Fe4CoPt5 (P4/mmm) was studied in EAM (force field), where its elastic tensor component C44 equals 89.79 GPa, its Poisson's ratio from the Hill-averaged bulk and shear moduli equals 0.375, its aggregate compressional wave velocity VP equals 4.270 km/s, its transverse acoustic velocity vT in polycrystalline form equals 1.911 km/s and its Debye temperature (elastic) equals 274.0 K.
TiFe6Si6 (P6/mmm) was studied in PET-OMat-S (machine-learned potential), where its elastic tensor component C44 equals 113.8 GPa, its Poisson's ratio from the Hill-averaged bulk and shear moduli equals 0.284, its aggregate compressional wave velocity VP equals 7.138 km/s, its transverse acoustic velocity vT in polycrystalline form equals 3.920 km/s and its Debye temperature (elastic) equals 567.6 K.
Within GFN1-xTB (tight binding), Ga2AlAs3 (P3m1) is found to have an elastic tensor component C44 of 25.21 GPa, a Poisson's ratio from the Hill-averaged bulk and shear moduli of 0.289, a hardness (Vickers, empirical estimate) of 4.262 GPa, an aggregate compressional wave velocity VP of 4.514 km/s, a transverse acoustic velocity vT in polycrystalline form of 2.460 km/s and a Debye temperature (elastic) of 286.4 K.
Within EAM (force field), Fe2CoPd (P4/mmm) is found to have an elastic tensor component C44 of 98.70 GPa.
Sr3ZrTi2O9 (P-3m1) was studied in rigid-ion Morse (force field), where its elastic tensor component C44 equals 88.08 GPa.
In4NPSb2 (R3m) was studied in PET-OMat-S (machine-learned potential), where its elastic tensor component C44 equals 9.92 GPa, its Poisson's ratio from the Hill-averaged bulk and shear moduli equals 0.414, its aggregate compressional wave velocity VP equals 3.183 km/s, its transverse acoustic velocity vT in polycrystalline form equals 1.217 km/s and its Debye temperature (elastic) equals 134.8 K.
YLaAl2O6 (P-3m1) (in the unit cell of YLuAl2O6) was studied in MACE-MPA-0 (machine-learned potential), where its elastic tensor component C44 equals 130.3 GPa, its Poisson's ratio from the Hill-averaged bulk and shear moduli equals 0.364, its aggregate compressional wave velocity VP equals 7.492 km/s, its transverse acoustic velocity vT in polycrystalline form equals 3.461 km/s and its Debye temperature (elastic) equals 510.9 K.
MgMnS2 (R3m) was studied in SevenNet-0 (machine-learned potential) (remark: not the ground state), where its elastic tensor component C44 equals 17.30 GPa, its Poisson's ratio from the Hill-averaged bulk and shear moduli equals 0.340, its aggregate compressional wave velocity VP equals 5.465 km/s, its transverse acoustic velocity vT in polycrystalline form equals 2.694 km/s and its Debye temperature (elastic) equals 318.6 K.
Within PET-OMat-S (machine-learned potential), HfMoN2 (P3m1) is found to have an elastic tensor component C44 of 172.5 GPa, a Poisson's ratio from the Hill-averaged bulk and shear moduli of 0.271, an aggregate compressional wave velocity VP of 6.429 km/s, a transverse acoustic velocity vT in polycrystalline form of 3.606 km/s and a Debye temperature (elastic) of 535.9 K.
Within PET-OMat-S (machine-learned potential), PbFe2SnO6 (P4/mmm) is found to have an elastic tensor component C44 of 73.89 GPa.
Cu2InGaO4 (P-3m1) was studied in SevenNet-0+D3(BJ) (machine-learned potential), where its elastic tensor component C44 equals 10.85 GPa, its Poisson's ratio from the Hill-averaged bulk and shear moduli equals 0.401, its aggregate compressional wave velocity VP equals 5.369 km/s, its transverse acoustic velocity vT in polycrystalline form equals 2.187 km/s and its Debye temperature (elastic) equals 317.7 K.
Within PBE+D3(BJ), trigonal Te (P3121) is found to have an elastic tensor component C44 of 47.53 GPa, a Poisson's ratio from the Hill-averaged bulk and shear moduli of 0.232, an aggregate compressional wave velocity VP of 3.225 km/s, a transverse acoustic velocity vT in polycrystalline form of 1.906 km/s and a Debye temperature (elastic) of 197.9 K. Measurements on Te (P3121) find a C44 of 31.2 GPa (trigonal, single crystal), a Poisson's ratio of 0.33 (hexagonal), a longitudinal speed of sound of 2610 m/s (hexagonal, 293 K), a transverse speed of sound of 1.41 km/s (polycrystal, 98% dense, ultrasonic pulse-echo) and a Debye temperature of 153 K (trigonal).
Within PET-OMat-S (machine-learned potential), W2SiN (P4/mmm) is found to have an elastic tensor component C44 of 28.74 GPa and a Poisson's ratio from the Hill-averaged bulk and shear moduli of 0.393.
Sr3HfSn2O9 (P4/mmm) was studied in MACE-MPA-0 (machine-learned potential), where its elastic tensor component C44 equals 77.89 GPa, its Poisson's ratio from the Hill-averaged bulk and shear moduli equals 0.246, its aggregate compressional wave velocity VP equals 6.382 km/s, its transverse acoustic velocity vT in polycrystalline form equals 3.702 km/s and its Debye temperature (elastic) equals 508.0 K.
V2WRe (Fm-3m) was studied in DFT (PBEsol), where its elastic tensor component C44 equals 107.8 GPa, its Poisson's ratio from the Hill-averaged bulk and shear moduli equals 0.310, its aggregate compressional wave velocity VP equals 5.660 km/s, its transverse acoustic velocity vT in polycrystalline form equals 2.968 km/s and its Debye temperature (elastic) equals 411.8 K.
Within rigid-ion Morse (force field), Mg2ZrGeO6 (R3) is found to have an elastic tensor component C44 of 57.35 GPa, a Poisson's ratio from the Hill-averaged bulk and shear moduli of 0.297, an aggregate compressional wave velocity VP of 7.506 km/s, a transverse acoustic velocity vT in polycrystalline form of 4.036 km/s and a Debye temperature (elastic) of 605.5 K.
YAlO3 (R32) was studied in SevenNet-0 (machine-learned potential), where its elastic tensor component C44 equals 71.34 GPa, its Poisson's ratio from the Hill-averaged bulk and shear moduli equals 0.307, its aggregate compressional wave velocity VP equals 7.536 km/s, its transverse acoustic velocity vT in polycrystalline form equals 3.975 km/s and its Debye temperature (elastic) equals 582.9 K. When YAlO3 (Pnma) is measured, the longitudinal speed of sound is 8.13 km/s (at room temperature, from the elastic moduli and density). When YAlO3 (perovskite structure, Pnma) is measured, the transverse speed of sound is 4.57 km/s (polycrystal).
GaAlNP (R3m) was studied in PET-OMat-S (machine-learned potential), where its elastic tensor component C44 equals 50.40 GPa, its Poisson's ratio from the Hill-averaged bulk and shear moduli equals 0.262, its hardness (Vickers, empirical estimate) equals 9.155 GPa, its aggregate compressional wave velocity VP equals 7.025 km/s, its transverse acoustic velocity vT in polycrystalline form equals 3.990 km/s and its Debye temperature (elastic) equals 530.3 K.
Ag6ZnIn (P4/mmm) was studied in PET-MAD-S 1.6 (machine-learned potential), where its elastic tensor component C44 equals 37.78 GPa.
Within PBE+D3, CdSnN2 (P-4m2) (remark: doubtful) is found to have an elastic tensor component C44 of 66.92 GPa, a Poisson's ratio from the Hill-averaged bulk and shear moduli of 0.316, an aggregate compressional wave velocity VP of 5.101 km/s, a transverse acoustic velocity vT in polycrystalline form of 2.647 km/s and a Debye temperature (elastic) of 349.1 K.
Within MACE-MPA-0 (machine-learned potential), TiNbCo6 (P4/mmm) is found to have an elastic tensor component C44 of 135.7 GPa.
Within PET-MAD-S 1.6 (machine-learned potential), Sb3Ga4As7 (R3m) (remark: doubtful: the cells may differ in a second way, such as a distortion that only some of them made, so their differences needn't come from the stated change) is found to have an elastic tensor component C44 of 34.49 GPa.
Within SevenNet-l3i5 (machine-learned potential), Y2GaAlO6 (P-6m2) is found to have an elastic tensor component C44 of 110.3 GPa, a Poisson's ratio from the Hill-averaged bulk and shear moduli of 0.312, an aggregate compressional wave velocity VP of 7.282 km/s, a transverse acoustic velocity vT in polycrystalline form of 3.808 km/s and a Debye temperature (elastic) of 547.2 K.
InAlAsBi (R3m) was studied in DFT (PBEsol) (remark: doubtful), where its elastic tensor component C44 equals 20.93 GPa, its Poisson's ratio from the Hill-averaged bulk and shear moduli equals 0.301, its aggregate compressional wave velocity VP equals 3.665 km/s, its transverse acoustic velocity vT in polycrystalline form equals 1.956 km/s and its Debye temperature (elastic) equals 209.7 K.
TaIr3 (Pm-3m) (in the unit cell of FeIr3) was studied in vdW-DF-cx, where its elastic tensor component C44 equals 374.0 GPa, its Poisson's ratio from the Hill-averaged bulk and shear moduli equals 0.262, its aggregate compressional wave velocity VP equals 6.264 km/s, its transverse acoustic velocity vT in polycrystalline form equals 3.560 km/s and its Debye temperature (elastic) equals 494.0 K.
rock-salt VN (in the unit cell of TiN) was studied in DFT (PBEsol), where its elastic tensor component C44 equals 119.8 GPa, its maximum local spin moment equals 0.000 μB, its Poisson's ratio from the Hill-averaged bulk and shear moduli equals 0.257, its aggregate compressional wave velocity VP equals 8.281 km/s, its transverse acoustic velocity vT in polycrystalline form equals 4.736 km/s and its Debye temperature (elastic) equals 744.9 K. Experimentally, VN (Fm-3m) has a C44 of 133 GPa (film, line-focus acoustic microscopy) and a Poisson's ratio of 0.256 (film, VRH average of measured elastic constants). Experimentally, unstrained VN (NaCl type, Fm-3m) has a Debye temperature of 527 K (298 K, diffraction, X-ray Debye-Waller factors).
Within MACE-MPA-0 (machine-learned potential), Ta2MoCo9 (R3m) is found to have an elastic tensor component C44 of 94.05 GPa, a Poisson's ratio from the Hill-averaged bulk and shear moduli of 0.298, an aggregate compressional wave velocity VP of 5.745 km/s, a transverse acoustic velocity vT in polycrystalline form of 3.083 km/s and a Debye temperature (elastic) of 448.1 K.
Within MACE-MPA-0+D3(BJ) (machine-learned potential), GaAl5N6 (R32) is found to have an elastic tensor component C44 of 193.7 GPa, a Poisson's ratio from the Hill-averaged bulk and shear moduli of 0.279, an aggregate compressional wave velocity VP of 9.764 km/s, a transverse acoustic velocity vT in polycrystalline form of 5.404 km/s and a Debye temperature (elastic) of 834.6 K.
Within PET-MAD-S 1.6 (machine-learned potential), Cu2HfWO6 (R-3) is found to have an elastic tensor component C44 of 92.36 GPa, a Poisson's ratio from the Hill-averaged bulk and shear moduli of 0.349, an aggregate compressional wave velocity VP of 5.963 km/s, a transverse acoustic velocity vT in polycrystalline form of 2.872 km/s and a Debye temperature (elastic) of 430.8 K.
Within PET-OMAD-S+D3(BJ) (machine-learned potential), CdSe (P3221) (remark: doubtful) is found to have an elastic tensor component C44 of 43.27 GPa, a Poisson's ratio from the Hill-averaged bulk and shear moduli of 0.319, an aggregate compressional wave velocity VP of 4.101 km/s, a transverse acoustic velocity vT in polycrystalline form of 2.116 km/s and a Debye temperature (elastic) of 253.6 K. In experiments on CdSe (P63mc), the Poisson's ratio is 0.37, the longitudinal speed of sound is 3.86 km/s (300 K), the transverse speed of sound is 1.54 km/s (single crystal, 300 K, piezoelectrically active shear mode) and the Debye temperature is 181.7 K (at 0 K).
MoZr2N3 (P-3m1) was studied in PET-MAD-S 1.6 (machine-learned potential), where its elastic tensor component C44 equals 164.0 GPa, its Poisson's ratio from the Hill-averaged bulk and shear moduli equals 0.336, its aggregate compressional wave velocity VP equals 6.754 km/s, its transverse acoustic velocity vT in polycrystalline form equals 3.357 km/s and its Debye temperature (elastic) equals 497.5 K.
Cu (Fm-3m) was studied in DFT-LDA, where its elastic tensor component C44 equals 115.4 GPa, its Poisson's ratio from the Hill-averaged bulk and shear moduli equals 0.342, its aggregate compressional wave velocity VP equals 5.539 km/s, its transverse acoustic velocity vT in polycrystalline form equals 2.717 km/s and its Debye temperature (elastic) equals 409.8 K. In the lab, it shows a C44 of 75.6 GPa (fcc, single crystal, 298 K), a Poisson's ratio of 0.34 (fcc, 298 K), a longitudinal speed of sound of 4760 m/s (fcc), a transverse speed of sound of 2.3 km/s (rolled) and a Debye temperature of 345 K (approximate).